Simulation summary

| Formula | Symmetry | Case | Functional | Remark | ε(0) | lab value |
|---|---|---|---|---|---|---|
| willemite-II silicon nitride | - | biaxially strained by -0.5% in the (111) plane | PBE | - | 9.4 | unstrained Si3N4 (phase not stated): static permittivity 7 (298 K) |
| ordered Ge0.5Si0.5O2 | Cmmm | cell parameters taken from SnSiO4 | PBE | doubtful | 35.4 | - |
| aluminum niobate | Pbcn | - | r2SCAN+D3(BJ)-ATM | - | 70.6 | AlNbO4 (C2/m): static permittivity 12 (ceramic, at microwave frequency) |
| layered alpha-lithium aluminum oxide | - | - | PBE | - | 12.7 | - |
| aluminum nitride | F-43m | cell parameters taken from GaN | PBEsol | - | 9.4 | AlN (F-43m): static permittivity 8.07 (film, from the ellipsometric dielectric function) |
| AlGaO3 | R3c | +1% biaxial strain in the (11-20) plane | PBEsol | - | 13.0 | - |
| rock-salt magnesium selenide | Fm-3m | uniaxial strain ∥ [110]: +1.5%, transverse dimensions constant | PBE | - | 21.3 | - |
| MgLa2S4 | Fd-3m | P = 1.5 GPa | PBEsol | - | 14.7 | - |
| sulvanite-type copper tantalum selenide | P-43m | uniaxial strain ε = +0.8% along [111] | r2SCAN | - | 6.8 | - |
| PbSi5N8 | R-3m | +1.5% biaxial strain in the (0001) plane | PBEsol | doubtful | 16.9 | - |
| w-boron nitride | P63mc | biaxially strained by -1.6% in the (11-20) plane | PBEsol | - | 6.7 | unstrained BN (phase not stated): static permittivity 4.1 (ceramic, at 1 MHz) |
| CsCuO2 | Cmcm | - | PBEsol | doubtful | 7.2 | - |
| IGZO | R3m | - | PBEsol | doubtful | 11.3 | - |
| ScLuO3 | P3m1 | - | PBEsol | - | 21.5 | - |
| vacancy-ordered double perovskite K2PtBr6 | Fm-3m | -1.5% biaxial strain in the (001) plane | LDA | doubtful | 10.0 | - |
| cubic BaZrO3 | Pm-3m | - | PBE | doubtful | 78.3 | static permittivity 39 |
| cubic gallium nitride | - | - | r2SCAN | - | 9.9 | static permittivity 9.3 (zincblende) |
| orthorhombic tridymite (SiO2) | C2221 | +4.5% uniaxial strain along [010] | PBEsol | - | 4.0 | unstrained SiO2 (phase not stated): static permittivity 3.9 |
| cubic cesium hexafluoroaluminate | Fm-3m | uniaxial strain ε = +1% along [110] | r2SCAN | doubtful: differences from other cells or methods may come from unequal k-meshes, smearings or other settings | 9.5 | - |
| B3 beryllium sulfide | - | uniaxial strain ε = -1% along [001] | r2SCAN | - | 7.0 | - |
| rutile (titanium dioxide) | - | uniaxial strain ε = -1% along [001] | PBEsol | - | 302.3 | unstrained TiO2 (rutile, P42/mnm): static permittivity 96 (293 K, 1 kHz to 100 MHz) |
| Al4Te2SeS | Pm | - | PBE+D3(BJ) | doubtful | 9.4 | - |
| K5AgS3 | P-62m | biaxially strained by +3% in the (0001) plane | PBEsol | doubtful | 10.7 | - |
| InGa2AlO6 | R3 | - | PBEsol | - | 13.7 | - |
| GeSi4C5 | I-4 | - | PBEsol | - | 10.6 | - |
| cubic barium fluoride | Fm-3m | biaxially strained by -3% in the (110) plane | PBE | - | 7.7 | unstrained BaF2 (fluorite, Fm-3m): static permittivity 7.01 (80 K) |
| MgGa2GeN4 | Pmm2 | - | PBEsol | doubtful | 10.5 | - |
| CsRbO | F-43m | - | PBEsol | - | 12.9 | - |
| Cs2TiCl3Br3 | R3m | - | PBEsol | - | 7.8 | - |
| PbFCl-type lanthanum oxychloride | - | - | PBE | - | 17.9 | LaOCl (P4/nmm): static permittivity 10.8 (nanostructure, along c) |
| 2H-silver gallium oxide | P63/mmc | - | PBEsol | - | 11.3 | - |
| ordered LiCl0.5Br0.5 | P3m1 | biaxially strained by -1% in the (0001) plane | r2SCAN | - | 4.6 | - |